First-principles data

Crystal & Symmetry & System & Method & Remark & Volume [Å³/atom] & measured \\
\hline
tetragonal BaNi2GeSi & I4mm, tetragonal & - & PET-OMat-S (machine-learned potential) & - & 20.0 & - \\
tetragonal Ba2ZrTiO6 & P4/mmm, tetragonal & +1% strain applied along the [001] axis & r²SCAN & - & 13.9 & - \\
β-Ga2O3 & C2/m & +1% uniaxial strain along [010] & GGA-PBE & - & 11.1 & unstrained Ga2O3 (C2/m): volume = 10.44 Å³/atom (273 K, diffraction) \\
hexagonal InVP2I2 & P-6m2, hexagonal & under biaxial strain of -0.5% in the (0001) plane & PBE+D3(BJ) & - & 24.9 & - \\
orthorhombic WFe & Cmmm, orthorhombic & - & PET-OMat-S (machine-learned potential) & - & 13.9 & - \\
SrBaTi2O6 & Fm-3m & - & GGA-PBE & - & 12.6 & - \\
monoclinic GeHf2O6 & C2, monoclinic & under biaxial strain of +3.6% in the (100) plane & GGA-PBE & - & 22.5 & - \\
monoclinic HfZr3Si4 & Pm, monoclinic & - & GGA-PBEsol & - & 17.2 & - \\
Ge-I & - & - & rVV10 & - & 25.0 & volume = 22.63 Å³/atom (diffraction) \\
rhombohedral CuSbF4 & R-3m, rhombohedral & - & DFT-LDA & - & 13.0 & - \\
hexagonal TaCo6Ge6 & P6/mmm, hexagonal & +2% strain applied along the [1-100] axis & r²SCAN & - & 12.8 & - \\
tetragonal ScCu2 & I4/mmm, tetragonal & - & RPBE & - & 15.7 & - \\
trigonal Hg2SSe & P3m1, trigonal & +1% strain applied along the [0001] axis & GGA-PBEsol & - & 27.3 & - \\
rhombohedral WTaCSi & R3m, rhombohedral & - & GGA-PBE & - & 13.7 & - \\
trigonal Hf5S3Se7 & P3m1, trigonal & - & DFT-LDA & - & 22.5 & - \\
C15 CaAl2 & Fd-3m, cubic & at p = 2 GPa & LAK & - & 20.6 & CaAl2 (Fd-3m) at ambient pressure: volume = 21.49 Å³/atom (diffraction) \\
monoclinic NaNiMo2O8 & P2/c, monoclinic & - & PBE+U & - & 11.9 & - \\
cuprite (Cu2O) & - & - & PBE+U & - & 13.1 & volume = 12.97 Å³/atom (diffraction) \\
Sc2Pt8GaSb & R3m & at 3 GPa & PET-OMat-S (machine-learned potential) & - & 17.7 & - \\
tetragonal KInTe2 & I4/mcm, tetragonal & under biaxial strain of +3% in the (110) plane & PET-MAD-S 1.6 (machine-learned potential) & - & 36.5 & unstrained KInTe2 (I4/mcm): volume = 33.53 Å³/atom (diffraction) \\
VPd3 & Pm-3m & - & GGA-PBEsol & not the ground state & 14.2 & VPd3 (I4/mmm): volume = 14.34 Å³/atom (diffraction) \\
monoclinic HfWMo2N4 & C2/m, monoclinic & under biaxial strain of +2% in the (001) plane & SevenNet-l3i5 (machine-learned potential) & - & 10.9 & - \\
hexagonal SnS2 & P6_3/mmc, hexagonal & - & PBE+D3(BJ) & - & 22.1 & - \\
orthorhombic YTaO4 & Cmmm, orthorhombic & - & SevenNet-0 (machine-learned potential) & - & 13.7 & YTaO4 (P2/c): volume = 12.22 Å³/atom (diffraction) \\
orthorhombic In3AlN2P2 & Cmm2, orthorhombic & - & r²SCAN & - & 18.7 & - \\
wurtzite GaAs & P6_3mc, hexagonal & -0.8% strain applied along the [1-100] axis & GGA-PBEsol & - & 22.9 & unstrained GaAs (F-43m): volume = 22.59 Å³/atom (diffraction) \\
Cu2AlGaS4 & P-3m1 & - & r²SCAN & - & 18.9 & - \\
tetragonal Ge2ZrTiO6 & P4/mmm, tetragonal & - & SevenNet-l3i5 (machine-learned potential) & - & 13.1 & - \\
Re4As6S3 & R3m & +2% uniaxial strain along [11-20] & GGA-PBEsol & - & 18.7 & - \\
orthorhombic BaAg2ZrTe4 & Cmm2, orthorhombic & +2% strain applied along the [100] axis & SevenNet-l3i5 (machine-learned potential) & - & 36.0 & - \\
orthorhombic TiCuAl2 & Pmn2_1, orthorhombic & - & GGA-PBEsol & - & 14.5 & - \\
tetragonal AgSbSe2 & P4/mmm, tetragonal & +0.75% strain applied along the [110] axis & r²SCAN & - & 23.6 & - \\